rev-vdW-DF2 gives ordered In₀.₅Ga₀.₅S₀.₂₅Se₀.₇₅ (Pm) (-3.6% biaxial strain parallel to (001), zero out-of-plane strain) a computed minimum direct energy gap of 0.996 eV.

PBE0 predicts that CuAu-ordered InCuS₂ has a computed minimum direct energy gap of 1.285 eV and a median of the energy distribution of optical transitions of 6.021 eV. Experimentally, InCuS2 (I-42d) has a band gap of 1.5 eV (optical absorption and thermoreflectance).

DFT (PBEsol) predicts that InF₃ (R3̄c) (biaxially strained by +1.5% in the (0001) plane) has a computed minimum direct energy gap of 4.162 eV. Experimentally, unstrained InF3 (R-3c) has a band gap of 8.2 eV.

GW (G0W0@HSE06) gives PbSnMgTe3 (Imm2) a computed minimum direct energy gap of 1.357 eV.

HSE06 hybrid DFT predicts that MgLi₂GeTe₄ (I4̄) has a computed minimum direct energy gap of 2.179 eV and a directional harmonic mean hole mass ⟨1/mh*⟩⁻¹ of 0.434 mₑ.

LC-ωPBE predicts that Ta₂Pd₃S₈ (P3̄m1) has a computed minimum direct energy gap of 7.027 eV.

HSE06 hybrid DFT predicts that cadmoselite (CdSe) (+2.4% strain applied along the [11̄00] axis) has a computed minimum direct energy gap of 1.469 eV, a directional harmonic mean hole mass ⟨1/mh*⟩⁻¹ of 0.318 mₑ, an E_strain of 2.390 meV/atom and a σ_uniaxial (tensile > 0) of 1.126 GPa. Experiment gives unstrained CdSe (P63mc) a band gap of 1.8 eV (295 K) and a hole mass of 0.6 m_e (density-of-states).

r2SCAN meta-GGA gives Ca3V2O8 (C2/m) a computed minimum direct energy gap of 3.991 eV. When Ca3V2O8 (R3c) is measured, the optical gap is 3.5 eV (fundamental absorption boundary, optical absorption).

PBE0 gives HgPtF₆ (R3̄) (fixed NiHgF₆ cell) a computed minimum direct energy gap of 4.709 eV.

HSE06 hybrid DFT gives ordered InAs₀.₅Sb₀.₅ (Aem2) a computed minimum direct energy gap of 0.189 eV. In the lab, InAs0.5Sb0.5 (alloy, zinc blende, F-43m) shows a band gap of 0.11 eV (film, 5 K, magneto-infrared transmission).

DFT (PBEsol) predicts that Al₂Ga₄AsSb₅ (C2) (biaxially strained by +1% in the (001) plane) has a computed minimum direct energy gap of 0.300 eV.

rSCAN gives CuBC4N4 (P-43m) (-2% biaxial strain in the (110) plane) a computed minimum direct energy gap of 3.490 eV.

non-SCC DFTB+LJ (tight binding) gives C₁₅H₁₀O₂ (P1̄) (pressure: 4.5 GPa) a computed minimum direct energy gap of 2.308 eV.

GLLB-SC gives CsGeTaS₅ (P1̄) a computed minimum direct energy gap of 2.014 eV.

HSE06+D3 gives C₆H₄N₂O₄ (P2₁/c) (pressure: 3 GPa) a computed minimum direct energy gap of 3.254 eV.

HSEsol gives Sr3Ga2O6 (R-3c) a computed minimum direct energy gap of 3.962 eV.